| crystal | space group | system | method | remark | result | expt. |
|---|---|---|---|---|---|---|
| titanium nitride (TiN) | - | with the lattice vectors of ZrN | DFT (LDA) | without LO-TO splitting | highest phonon wavenumber at q = 0 (without LO–TO splitting) 272 cm^-1 | - |
| intermetallic NiTl<sub>4</sub> | Im-3m, no. 229 | at 2 GPa | MACE-MPA-0 (machine-learned potential) | - | compression modulus 46 GPa | - |
| B<sub>2</sub>NAs | Amm2, no. 38 | - | r2SCAN+D3(BJ) | doubtful: it includes the strain energy of another functional's geometry | formation energy -0.01 eV/atom | - |
| 1T-FeCl2 | P-3m1 | - | rev-vdW-DF2 | - | magnetization M 0.00 μB/atom | FeCl2 (R-3m): saturation moment per atom = 1.467 μB (single crystal, in a saturating field, 4.2 K, saturation magnetisation above the metamagnetic transition) |